Calculated properties

r2SCAN run on AcAs (Fm-3m), no spin finished: volume = 33.4 Å³ per atom
r2SCAN run on BiMg16Zr7O32 (P2/m) finished: volume = 13.0 Å³ per atom
r2SCAN run on Pb3Zr6C4 (R3m) finished: volume = 17.9 Å³ per atom
r2SCAN run on MgLa3LiO6 (R-3c) finished: volume = 13.5 Å³ per atom
HSE06 run on BaLiP (P63/mmc) finished: volume = 25.4 Å³ per atom
r²SCAN+rVV10 run on PbHg4Mg8Sr5As12 (C2/m) finished: volume = 24.9 Å³ per atom
r²SCAN+rVV10 run on WSb11As12Te36 (Pm) finished: volume = 31.1 Å³ per atom
r²SCAN+rVV10 run on Zn3La2Cl12 (C2/c) finished: volume = 25.1 Å³ per atom
r²SCAN+rVV10 run on In8SbP7 (F-43m) finished: volume = 26.5 Å³ per atom
r2SCAN run on SrCa2SbI3 (P4/mmm) finished: volume = 39.0 Å³ per atom
r2SCAN run on HgMo3Te3 (P63/m) finished: volume = 28.2 Å³ per atom
r²SCAN+rVV10 run on antiperovskite Mg3AsN finished: volume = 14.8 Å³ per atom
r²SCAN+rVV10 run on RbWO3 (Pm-3m) finished: volume = 12.4 Å³ per atom
r²SCAN+rVV10 run on pentlandite nonacobalt octasulfide finished: volume = 13.3 Å³ per atom; vs measured: volume = 14.39 Å³/atom (diffraction)
r²SCAN+U run on TiV9O25 (P1) finished: volume = 13.0 Å³ per atom
r2SCAN run on AuPt5Ni26Ge29Si2B (Pm) finished: volume = 13.7 Å³ per atom
HSE06 run on CdGa2O4 (Pnma) finished: volume = 10.2 Å³ per atom
r2SCAN run on Hf4AsN4Te (Cmmm) finished: volume = 17.0 Å³ per atom
r2SCAN run on BeCu6Er6Si5 (P31m) finished: volume = 17.7 Å³ per atom
r²SCAN+rVV10 run on Sc4SbAs3 (Pmm2), spin-unpolarized finished: volume = 22.0 Å³ per atom
r²SCAN+rVV10 run on Sn2Ge7Si6 (C2221) finished: volume = 23.2 Å³ per atom
r2SCAN run on La3Ca2Ge3 (P63/mcm) finished: volume = 29.4 Å³ per atom
r2SCAN run on lithium tungsten oxide (Pnma) finished: volume = 11.8 Å³ per atom; vs measured: Li2WO4 (C2/c): volume = 10.36 Å³/atom (diffraction)
r2SCAN run on V6Sc3C8 (P31m) finished: volume = 10.5 Å³ per atom
r²SCAN+rVV10 run on InPt2La2 (P4/mbm) finished: volume = 24.4 Å³ per atom
r2SCAN run on Ti4CoGa (P4/mcc), no spin finished: volume = 15.7 Å³ per atom
r²SCAN+rVV10 run on Ag2Pt2Ni3 (R-3m) finished: volume = 13.8 Å³ per atom
r²SCAN+rVV10 run on Cd2BaAs2 (I4/mmm) finished: volume = 26.1 Å³ per atom
r2SCAN run on VMgO2 (P2/m) finished: volume = 9.6 Å³ per atom
r²SCAN+rVV10 run on MgLa3O (Pm-3m) finished: volume = 26.6 Å³ per atom
r2SCAN run on MoGeSi (P4/nmm) finished: volume = 14.2 Å³ per atom
r2SCAN run on Mo2Hf2SiO12 (Pbcn) finished: volume = 17.4 Å³ per atom